| Crystal | Space group | System | measured | Functional | Remark | Calculated bandgap energy [eV] |
|---|---|---|---|---|---|---|
| Ag2CO3 | P21/m | -1.5% uniaxial strain along [100] | Ag2CO3 (P21/m): optical gap = 2.36 eV (from a Tauc plot for an indirect gap, at an unstated temperature, by diffuse reflectance, on a powder) | HSE06 hybrid DFT | - | 1.90 |
| Hf3ZrSe3Te5 | P3m1 | at 2 GPa | - | N12-SX | - | 0.00 |
| SnTe3 | P4/nmm | started as P21/m | - | LDA (VWN) | - | 0.00 |
| C3Br6 | P-1 | - | - | rVV10 | - | 2.11 |
| WPo3Se8 | R-3m | - | - | r2SCAN+rVV10 | - | 0.00 |
| SrAu5Zn | I-4m2 | - | - | vdW-DF-cx | - | 0.00 |
| tetragonal InTe | I4/mcm | +2.4% uniaxial strain along [001] | unstrained InTe (tetragonal TlSe-type, I4/mcm): band gap = 0.4 eV (77 K, scanning tunnelling spectroscopy) | rev-vdW-DF2 | - | 0.00 |
| Bi4SSeTe4 | Cm | - | - | HSE06+D3(BJ) | - | 1.12 |
| Sr2CaBr6 | C2/m | - | - | HSE06+D3 | - | 5.46 |
| MnCoP | P-62m | cell parameters taken from MnRhP | - | PBEsol+DMFT | - | 0.00 |
| SnGeSi3 | C2/m | - | - | HSE06 hybrid DFT | - | 0.88 |
| YbAsO4 | I41/amd | -1.5% uniaxial strain along [001] | - | r2SCAN meta-GGA | 4f levels left out | 4.72 |